## UNi2Si2 (space group P4/nmm)
r2SCAN meta-GGA results
volume: 14.8 Å³/atom
lab value: UNi2Si2 (I4/mmm): volume 15.01 Å³/atom (diffraction)

## YbBrF (space group P4/nmm)
HSE06 hybrid DFT results
calculated band gap: 3.21 eV

## CsICl2 (space group Pnnm)
r2SCAN+rVV10 results
density: 3.69 g/cm³
energy above competing phases: 22 meV/atom
cohesive energy: 2.58 eV/atom
lab value: CsICl2 (R-3m): density 3.86 g/cm³

## MgGa2Te4 (space group P21)
r2SCAN+rVV10 results
density: 4.95 g/cm³
energy above competing phases: 56 meV/atom
cohesive energy: 3.07 eV/atom

## FeGa2Se4 (space group I-4)
r2SCAN+rVV10 results
density: 5.07 g/cm³
energy above competing phases: 14 meV/atom
cohesive energy: 3.71 eV/atom

## CaCu3O4 (space group Cmmm)
r2SCAN+rVV10 results
magnetic moment: 0.00 μB/atom

## Mg2RuH6 (space group Fm-3m)
r2SCAN+rVV10 results
formation energy: -0.41 eV/atom

## Ba3In2P4 (space group C2/c)
DD-r2SCANH with spin-orbit coupling results
excess of the least direct gap over the band gap by DD-r2SCANH: 0.00 eV

## Na2PdP2 (space group P21/c)
HSE06 hybrid DFT results
calculated band gap: 0.36 eV

## Rh3B2 (space group P63/mmc)
r2SCAN meta-GGA results
volume: 11.2 Å³/atom

## Ba2Be2HfO6 (space group R-3m)
r2SCAN meta-GGA results
calculated band gap: 5.29 eV

## FeAl2CrO6 (space group R3)
r2SCAN+U results
density: 4.65 g/cm³
energy above competing phases: 25 meV/atom